r2SCANh run on tetragonal Sr2ZrTiO6 (I4/m), at a pressure of 6 GPa finished: computed E_g = 4.01 eV
PBE+D3(BJ) run on monoclinic SnMgO2 (P21/m) finished: volume per atom = 15.8 A^3/atom
LAK run on trigonal Hg3Zn3SSe5 (P3m1) (remark: doubtful: the gap is so narrow that the bands may be inverted) finished: hole effective mass (harmonic mean over directions) = 0.145 m₀
PET-MAD-S 1.6 (machine-learned potential) run on BaFe2P2 (I4/mmm) finished: volume per atom = 18.0 A^3/atom [observed: volume 18.35 Å³/atom (diffraction)]
DFT-PBEsol run on orthorhombic ordered TaSi0.5Ge0.5 (Pmm2), under uniaxial strain of +0.5% in the [010] direction finished: a-axis lattice constant = 3.167 Å, unit cell dimension b = 4.068 Å, unit-cell edge length c = 4.992 Å, density = 11.95 g/cc, mean NN distance = 2.675 Å, smallest first-neighbour distance of tantalum = 2.665 Å
PET-MAD-S 1.6 (machine-learned potential) run on monoclinic TiGe2O6 (C2), under uniaxial strain of +1.5% in the [001] direction finished: E_strained − E_unstrained = 0.620 meV atom⁻¹, uniaxial stress (+ tensile, − compressive) = 0.844 GPa
r2SCAN+SOC run on tetragonal MoW2N3 (I4/mmm), at a pressure of 6 GPa finished: computed E_g = 0.00 eV
DFT-PBEsol run on tetragonal PbSrTi2O6 (P4mm) finished: volume per atom = 12.0 A^3/atom
DFT-PBEsol run on orthorhombic InAuO (Cmme) finished: density = 9.211 g/cc, mean NN distance = 2.119 Å, a-axis lattice constant = 6.199 Å, ⟨d⟩ from the Au site to its 2 NNs = 2.014 Å
DFT-PBE run on trigonal ordered Ga0.5Al0.5N (P3m1), -3% biaxial strain parallel to (0001) finished: a-axis lattice constant = 3.078 Å, unit-cell edge length c = 15.63 Å, density = 4.846 g/cc, mean NN distance = 1.898 Å, smallest first-neighbour distance of aluminum = 1.883 Å, longest Al–X distance (X = first-shell neighbor) = 1.901 Å
MACE-MPA-0 (machine-learned potential) run on tetragonal copper zinc tin sulfide (I-4), -1.6% biaxial strain parallel to (001) finished: volume per atom = 20.2 A^3/atom [observed: unstrained Cu2ZnSnS4 (I-4): volume 20.02 Å³/atom (293 K, diffraction)]
DFT-PBE run on trigonal ordered Sn0.5Si0.5Se2 (P-3m1) finished: volume per atom = 45.9 A^3/atom